Simulation summary

[DFT (r2SCAN)] Na2P3 (Fmmm): calculated min. direct gap = 0.62 eV
[HSEsol] chalcopyrite copper indium selenide: calculated min. direct gap = 0.80 eV, volumetric mass density = 5.83 g/cm3, energy relative to the most stable decomposition products = -71 meV atom⁻¹ [experimental value: band gap 1.04 eV (chalcopyrite, 300 K), density 5.65 g/cm³ (chalcopyrite)]
[DFT (r2SCAN)] orthorhombic Tb2AuGe6 (Amm2): volume = 20.5 A^3/atom
[hybrid DFT (HSE06)] tetragonal Ba2CoSbO6 (P4mm): ΔH_f = -2.06 eV/atom
[DFT (PBE)] orthorhombic GdCdCrS4 (Imma): net spin moment = 0.57 μ_B/atom
[rev-vdW-DF2] rhombohedral PdSnBr6 (R3): volumetric mass density = 4.80 g/cm3, energy relative to the most stable decomposition products = 82 meV atom⁻¹
[HSEsol] tetragonal Na2CdGeS4 (I-4): volume = 24.4 A^3/atom
[r2SCAN+U] Li6CoCl8 (Fm-3m): volume = 17.9 A^3/atom [experimental value: volume 17.99 Å³/atom (diffraction)]
[PBE+D3] HgGaCl4 (P-1): calculated min. direct gap = 2.92 eV
[DFT (PBE)] KNa2Sb (Fm-3m): volume = 29.6 A^3/atom
[a learned potential, at 300 K with vibrations, on a structure that the potential relaxed and DFT didn't] orthorhombic Mn16O31 (Fmm2): finite-temperature volume V at 300 K (MLIP, vibrations included) = 9.55 A^3/atom
[DFT (PBE)] rock-salt sodium fluoride (Fm-3m): incompressibility = 45 GPa [experimental value: bulk modulus 46.5 GPa (NaCl structure, 298 K, adiabatic)]
[the learned potential PET-OMATPES, at its own relaxed structure and not DFT's] monoclinic KLiMnO3 (C2/m): volume from machine-learning force field relaxation without DFT refinement = 12.83 A^3/atom, formation energy (MLIP relaxation, no DFT) = -2.023 eV/atom, MLIP hull distance at the MLIP-optimized geometry = 87 meV atom⁻¹
[HSE06+D3] LaBiS3 (P21/m): ΔH_f = -1.47 eV/atom
[r2SCAN+rVV10] KSnS3 (P-1): volumetric mass density = 3.21 g/cm3, energy relative to the most stable decomposition products = 22 meV atom⁻¹, atomization energy per atom = 3.54 eV/atom
[r2SCAN+U] rhombohedral LaFeO2 (R-3m): volume = 18.5 A^3/atom